With HSE, we obtain for Mg10Ni3O16 [C2/m] (no spin) a calculated direct band gap of 3.20 eV and a ρ_calc of 3.95 g/cm3. Calculations on BiGaO4 [Cmmm] with HSE yield a calculated direct band gap of 1.09 eV, a ρ_calc of 8.16 g/cm3 and an energy above the convex hull of competing phases of 124 meV per atom. With HSE, we obtain for CuGa2AsTe2 [I-4m2] a calculated direct band gap of 0.93 eV and a calculated band gap with SOC of 0.74 eV. With HSE, we obtain for Ga4O9Sc2 [P-3c1] a calculated direct band gap of 4.54 eV, a calculated band gap with SOC of 4.54 eV, a ρ_calc of 5.36 g/cm3 and an energy above the convex hull of competing phases of 49 meV per atom. With HSE, we obtain for BeCd2Te4Zn [I-4] a calculated direct band gap of 2.24 eV. With HSE, we obtain for FeH14Si15 [P3] a calculated direct band gap of 2.09 eV. With HSE, we obtain for InN4ScY2 [P2/c] a calculated direct band gap of 2.14 eV and a calculated band gap with SOC of 2.13 eV. Calculations on ZnPtO2 [P42/mmc] with HSE yield a calculated direct band gap of 2.31 eV and a calculated band gap with SOC of 1.77 eV. With HSE, we obtain for Ba2O6Sr [C2/m] a calculated direct band gap of 3.96 eV and a calculated band gap with SOC of 3.95 eV. With HSE, we obtain for GeNa2O24P6Sb2Sr [R3] a calculated direct band gap of 4.24 eV. With HSE, we obtain for GeNa3P3Sn2 [Cm] a calculated direct band gap of 1.18 eV. Calculations on Be2HgTe3 [Cc] with HSE yield a calculated direct band gap of 2.29 eV and a calculated band gap with SOC of 1.82 eV. With HSE, we obtain for CaO4Rb2Sn [I-4] a calculated direct band gap of 4.39 eV. Calculations on O5PbSi2 [P2_1/c] with HSE yield a calculated direct band gap of 5.33 eV, a calculated band gap with SOC of 4.79 eV, a ρ_calc of 4.37 g/cm3 and an energy above the convex hull of competing phases of 14 meV per atom. With HSE, we obtain for BiF3O3SrTi [Pc] a calculated direct band gap of 4.75 eV. Calculations on Li2CaGeO4 [I-42m] with HSE yield a calculated direct band gap of 6.23 eV and a calculated band gap with SOC of 6.18 eV. With HSE, we obtain for HgMo2Te4 [P-3m1] a calculated direct band gap of 1.39 eV and a calculated band gap with SOC of 1.11 eV. With HSE, we obtain for AgCuMgSiTe3Se [Pc] a calculated direct band gap of 1.95 eV. With HSE, we obtain for CaCdAlSiAs [P3m1] a calculated direct band gap of 0.95 eV. Calculations on MgZn4O5 [Cmc21] with HSE yield a calculated direct band gap of 2.99 eV, a ρ_calc of 5.10 g/cm3 and an energy above the convex hull of competing phases of 15 meV per atom. Experimentally, Zn0.8Mg0.2O (alloy, Fm-3m) has a smallest direct gap of 4.73 eV (film, abstract says band gap). Calculations on K27Li5Si32 [P1] with HSE yield a calculated direct band gap of 2.27 eV, a ρ_calc of 1.70 g/cm3 and an energy above the convex hull of competing phases of 9 meV per atom. With HSE, we obtain for As2MgO6 [P4_2/mnm] a calculated direct band gap of 2.86 eV and a ρ_calc of 5.36 g/cm3. Calculations on AlGa2S4 [P-3m1] with HSE yield a calculated direct band gap of 2.60 eV and a calculated band gap with SOC of 2.36 eV. With HSE, we obtain for CuRb2Se4Ta [Fddd] a calculated direct band gap of 2.71 eV.